* Ir5Mn2RhZr8 (#8): PBEsol mean atomic volume 17.7 Å³ per atom
* Al4Co5Ta (#123), P = 6 GPa: r²SCAN DOS within ~0.2 eV of E_F 0.330 states/eV per atom
* Al4CI6O (#160): HSEsol calculated smallest valence-to-conduction band gap at the same k-point 2.489 eV, hole eff. mass (directional harmonic avg.) 0.840 m_0
* SnSO3 (P21/m), on the lattice of PbSO3: PBEsol effective mass of electrons 0.65 m_0
* CdIn4S3 (#13): PET-OMAD-S (machine-learned potential) (remark: without LO-TO splitting) maximum zone-center phonon frequency (no LO-TO splitting) 200 cm⁻¹
* moly disulfide (#187): HSE06+D3(BJ) (remark: doubtful) k at 589 nm 0.088
* Ti3C (Pnma): r²SCAN DOS within ~0.4 eV of E_F 0.655 states/eV per atom, Voigt–Reuss–Hill shear modulus 102.6 GPa, E_Hill 254.3 GPa, Poisson's ratio (Hill) 0.239, longitudinal acoustic velocity (polycrystalline average) 7.866 km/s, transverse sound velocity v_t of the polycrystalline aggregate 4.604 km/s
* In2O6PtSn (#146): HSE12 mean atomic volume 12.6 Å³ per atom
* MoF6 (P-31m): B1WC calculated smallest valence-to-conduction band gap at the same k-point 5.690 eV
* cerium monosilicide (#62), uniaxial strain ε = -0.8% along [010]: PBEsol lattice parameter a 8.148 Å, cell parameter along the b axis 3.804 Å, c 5.725 Å, mass density 6.296 g cm⁻³, mean nearest-neighbour distance 2.715 Å, shortest center-to-vertex distance in the Ce coordination polyhedron 2.986 Å; vs expt.: CeSi (Pnma): a = 8.301, b = 3.966, c = 5.965 Å (295 K, neutron powder diffraction, on the paper's own axes); unstrained CeSi (Pnma): density = 5.67 g/cm³ (X-ray density)
* W8Zn (#139): vdW-DF3-opt1 DOS within ~0.2 eV of E_F 0.732 states/eV per atom
* C2H2N6O4 (#14), P = 6 GPa: HSE06+D3(BJ) calculated smallest valence-to-conduction band gap at the same k-point 4.619 eV